Simulation summary

We ran DFT (r2SCAN) on LiSi2BO6 (space group No. 1) and found that its ΔEf is -2.81 eV atom⁻¹.
As measured, ZrO2 (α, P21/c) has a formation enthalpy of -1097.5 kJ/mol (298 K). When ZrO2 (space group No. 85) is calculated with DFT (r2SCAN), the ΔEf is -3.69 eV atom⁻¹.
We ran DFT (r2SCAN) on La3SiBi2 (space group No. 12) and found that its ΔEf is -1.08 eV atom⁻¹.
We ran DFT (r2SCAN) on HfMn6Ga2Ge4 (space group P6/mmm) and found that its ΔEf is -0.23 eV atom⁻¹.
We ran DFT (r2SCAN) on ordered LiMg0.75Cd0.25As (space group No. 215) and found that its ΔEf is -0.82 eV atom⁻¹.
When KMoF4 (space group No. 71) is calculated with DFT-PBE, the ΔEf is -2.52 eV atom⁻¹.
We ran DFT-PBE on SrRu6AlAs3 (space group No. 187) and found that its ΔEf is -0.28 eV atom⁻¹.
We ran r²SCAN+rVV10 on TlCrO2 (space group R-3m) and found that its ΔEf is -1.72 eV atom⁻¹.
We ran DFT (r2SCAN) on ordered YCuSe0.5S1.5 (space group No. 2) and found that its ΔEf is -1.56 eV atom⁻¹.
We ran r²SCANh on Sr2H3Cl (space group No. 164) and found that its ΔEf is -1.24 eV atom⁻¹.
When HfCoGe (space group Pnma) (no spin) is calculated with DFT (r2SCAN), the ΔEf is -0.61 eV atom⁻¹.
In experiments on SbI3 (R-3), the formation enthalpy is -100 kJ/mol (at 298 K). When SbI3 (space group No. 148) is calculated with DFT-PBE, the ΔEf is -0.36 eV atom⁻¹.
When SiPN3 (space group No. 15) is calculated with DFT (r2SCAN), the ΔEf is -0.72 eV atom⁻¹.
When rhombohedral CoZrF6 is calculated with r²SCAN+U, the ΔEf is -3.40 eV atom⁻¹.
We ran DFT (r2SCAN) on K3SeF (space group No. 221) and found that its ΔEf is -1.95 eV atom⁻¹.
When Ti3Mo2As4 (space group No. 8) is calculated with DFT (r2SCAN), the ΔEf is -0.74 eV atom⁻¹.